Computed values

PET-OMat-S (machine-learned potential) run on NbSiC2 (P-4m2), Pm configuration, 67% heteroatomic pairs finished: energy relative to the ordered R3m structure = 74.41 meV atom⁻¹
GLLB-SC run on 1T-HfS2 (P-3m1), +2% uniaxial strain along [1-100] finished: calculated Eg = 1.81 eV; vs measured: unstrained HfS2 (P-3m1): band gap = 2.0 eV (indirect)
PBE run on InGaSeTe (P4/mbm) finished: DOS near EF (about ±0.4 eV) = 0.069 states/eV per atom, energy relative to the ordered Fmmm structure = -5.180 meV atom⁻¹
PBE run on InAlBi2 (R-3m), +1.5% uniaxial strain along [0001] finished: DOS near EF (about ±0.2 eV) = 0.606 states/eV per atom, mean magnitude of the group velocity on the Fermi surface = 8.160 10⁵ m/s
SevenNet-l3i5 (machine-learned potential) run on Ti2Nb3CrN6 (P3m1) finished: formation energy per atom = -1.09 eV/atom
PBE run on Ag2TeO3 (C2/m), -1% uniaxial strain parallel to [100] (remark: doubtful) finished: mh* (harmonic average over directions) = 1.304 m0
MS2 run on CaTiB4C4 (P4/m) finished: DOS near EF (about ±0.2 eV) = 0.135 states/eV per atom
PBE run on Au5Sn (R32), -4.5% uniaxial strain parallel to [1-100] finished: calculated Eg = 0.00 eV; vs measured: unstrained Au5Sn (R32): band gap = 0 eV (a metal, no gap)
PBE+D3(BJ) run on Ge3Si8C3 (Cm) finished: volume per atom = 16.4 A^3/atom
PET-OMAD-S (machine-learned potential) run on TiSiC2 (R3m), using the GeSiC2 cell parameters (remark: without LO-TO splitting) finished: top zone-centre optical mode = 1053 cm^-1
PBEsol run on Cs2AuAgCl6 (Fm-3m) finished: calculated Eg = 0.00 eV
WC run on YPtMg (P-62m) finished: DOS near EF (about ±0.2 eV) = 0.761 states/eV per atom
PBEsol run on Hf5ZrN6 (P-6m2) finished: volume per atom = 11.5 A^3/atom
LDA run on 2H-SnS2 (P-3m1) finished: bulk modulus B0 = 44 GPa; vs measured: bulk modulus = 27.9 GPa
PBEsol run on TiCo6Ge6 (P6/mmm), -1% biaxial strain in the (11-20) plane finished: volume per atom = 12.4 A^3/atom
LDA run on monoclinic ZrO2 (P21/c), -0.75% biaxial strain in the (010) plane finished: volume per atom = 11.1 A^3/atom; vs measured: unstrained ZrO2 (P21/c): volume = 11.88 Å³/atom (diffraction)